monoclinic NiCoTi2Si2 (space group #11); PET-OMat-S (machine-learned potential) (remark: without LO-TO splitting); highest optical phonon frequency at Γ 428 1/cm
rhombohedral Ru4Ge3C (space group #146); PET-OMat-S (machine-learned potential) (remark: without LO-TO splitting); highest optical phonon frequency at Γ 562 1/cm
gamma-InSe (space group R3m), at 4.5 GPa; PBE+D3(BJ) (remark: without LO-TO splitting); highest optical phonon frequency at Γ 242 1/cm; vs experiment: InSe (gamma (layered), R3m) at ambient pressure: highest zone-centre phonon 227 cm⁻¹ (Raman)
zinc-blende BP, under uniaxial strain of +3% in the [111] direction, other dimensions fixed; DFT-PBE (remark: without LO-TO splitting); highest optical phonon frequency at Γ 788 1/cm; vs experiment: unstrained BP (zinc blende, F-43m): highest zone-centre phonon 794 cm⁻¹ (300 K, Raman scattering)
tetragonal BiScO2S (space group #107), in the unit cell of ScBiO2Se; DFT-PBEsol (remark: without LO-TO splitting); highest optical phonon frequency at Γ 506 1/cm
trigonal SnMgN2 (space group #156); DFT-PBEsol (remark: without LO-TO splitting); highest optical phonon frequency at Γ 651 1/cm
trigonal AlInN2 (space group #156); DFT-PBEsol (remark: without LO-TO splitting); highest optical phonon frequency at Γ 707 1/cm
ferroelectric LiTaO3 (space group R3c), +1.5% uniaxial strain along [11-20], other dimensions held; DFT-r2SCAN (remark: without LO-TO splitting); highest optical phonon frequency at Γ 912 1/cm
AgCu2Pb (space group F-43m); PET-MAD-S 1.6 (machine-learned potential) (remark: without LO-TO splitting); highest optical phonon frequency at Γ 134 1/cm
monoclinic GeSi2 (space group #12); GFN1-xTB (tight binding) (remark: without LO-TO splitting); highest optical phonon frequency at Γ 436 1/cm
rhombohedral InZnScO4 (space group #160); MACE-MPA-0+D3(BJ) (machine-learned potential) (remark: without LO-TO splitting); highest optical phonon frequency at Γ 585 1/cm
Li2ScAlO4 (space group P-3m1); DFT-r2SCAN (remark: without LO-TO splitting); highest optical phonon frequency at Γ 954 1/cm